Simulation summary

Formula, Space group, Method, Result, measured
zircon-type VHoO4, -, vdW-DF-cx, a 7.091 Å; unit-cell parameter c 6.239 Å, "a = 7.06, c = 6.25 Å (diffraction)"
tetragonal InCsCl3, I4/m, vdW-DF2, a 17.445 Å; unit-cell parameter c 11.359 Å, -
tetragonal CdTl4I6, P4/mnc, BEEF-vdW, a 9.701 Å; unit-cell parameter c 10.054 Å, "a = 9.232, c = 9.601 Å (293 K, diffraction)"
RhSn2, I4/mcm, DFT-LDA, a 6.351 Å; unit-cell parameter c 5.625 Å, "a = 6.4, c = 5.64 Å (C16, above 500 C form)"
MAX-phase AlCr2C, -, PBE+D3, a 2.816 Å; unit-cell parameter c 12.598 Å, "a = 2.862, c = 12.832 Å (AlCr2C type)"
tetragonal TlSe, -, r²SCAN, a 8.147 Å; unit-cell parameter c 7.083 Å, "a = 8.04, c = 7.01 Å (TlSe type)"
c-BAs, -, optB88-vdW, a 4.812 Å, a = 4.777 Å
cubic In2Au, Fm-3m, rVV10, a 6.768 Å, a = 6.51 Å (CaF2 type)
Zn2Te3O8, C2/c, DFT-LDA, a 12.392 Å; cell length b 5.115 Å; unit-cell parameter c 11.504 Å; lattice angle β 99.39 °, "a = 12.681, b = 5.2, c = 11.786 Å (single crystal, single-crystal X-ray diffraction, on the paper's own axes)"
monoclinic Ca4GdO10B3, Cm, rVV10, a 8.120 Å; cell length b 16.121 Å; unit-cell parameter c 3.566 Å; lattice angle β 101.13 °, "a = 8.105, b = 16.032, c = 3.56 Å (295 K, powder XRD, on the paper's own axes)"
SiS2-type BeCl2, -, r²SCAN, a 5.415 Å; cell length b 10.062 Å; unit-cell parameter c 5.238 Å, "a = 5.285, b = 9.807, c = 5.227 Å (diffraction, on the paper's own axes)"
monoclinic Cu2PbO2, C2/c, optB88-vdW, a 8.199 Å; cell length b 8.415 Å; unit-cell parameter c 6.089 Å; lattice angle β 132.52 °, "a = 8.223, b = 8.289, c = 6.015 Å (diffraction, on the paper's own axes)"